Ni3CoN [R3m] was studied in PET-OMat-S (machine-learned potential), where its volume equals 10.6 Å3/atom. Within PET-OMAD-S (machine-learned potential), PtCoOSe [R3m, No. 160] (biaxially strained by -1.2% in the (101̄0) plane) is found to have a volume of 13.2 Å3/atom. vanadium mononitride (VN) [P6̄2m, No. 189] was studied in MACE-MPA-0 (machine-learned potential), where its volume equals 9.3 Å3/atom. Experiment gives VN (Fm-3m) a volume of 8.79 Å³/atom (diffraction). Within DFT (PBEsol), silicon (Si) [C2/m, No. 12] (under uniaxial strain of +2.4% in the [100] direction) is found to have a volume of 21.1 Å3/atom. Experimentally, unstrained Si (Fd-3m) has a volume of 20.02 Å³/atom (diffraction). RuCo₃Si₈ [R3̄m, No. 166] was studied in DFT (r2SCAN), where its volume equals 13.1 Å3/atom. Ba₃Hf₂SnO₉ [Cmmm, No. 65] (at 10 gigapascals) was studied in DFT (r2SCAN), where its volume equals 13.6 Å3/atom. CdGa₂SnO₆ [P6̄m2, No. 187] was studied in DFT-LDA, where its volume equals 12.3 Å3/atom. Within PBE+D3(BJ), Bi2Sb4SeTe8 [Cm] (+1.5% biaxial strain in the (100) plane) is found to have a volume of 32.1 Å3/atom. Zr2S3Se [P3m1] was studied in DFT-LDA, where its volume equals 21.8 Å3/atom. orthorhombic magnesium silicon nitride [Pna2₁, No. 33] was studied in CHGNet 0.3.0 (machine-learned potential), where its volume equals 10.9 Å3/atom. Within rigid-ion Morse (force field), Sr₂TiZrO₆ [P4/mmm, No. 123] (at 4.5 gigapascals) is found to have a volume of 13.0 Å3/atom. Within DFT (PBE), Fe₂Co₂N [P4/mmm, No. 123] (biaxially strained by +0.8% in the (001) plane) is found to have a volume of 10.7 Å3/atom. Within MACE-MPA-0 (machine-learned potential), ZrSnSe₄ [I4̄, No. 82] (remark: doubtful: it relaxed to a cell whose proportions differ from the given one's by over 8%) is found to have a volume of 39.7 Å3/atom. VCrC [P2₁2₁2, No. 18] was studied in DFT (PBE), where its volume equals 10.3 Å3/atom. Cs4V2Ga7 [R-3m] was studied in DFT (PBE), where its volume equals 30.9 Å3/atom. delafossite copper(I) aluminate [R3̄m, No. 166] (biaxially strained by -1.2% in the (0001) plane) was studied in DFT-LDA, where its volume equals 9.4 Å3/atom. Measurements on unstrained CuAlO2 (R-3m) find a volume of 10.04 Å³/atom (diffraction).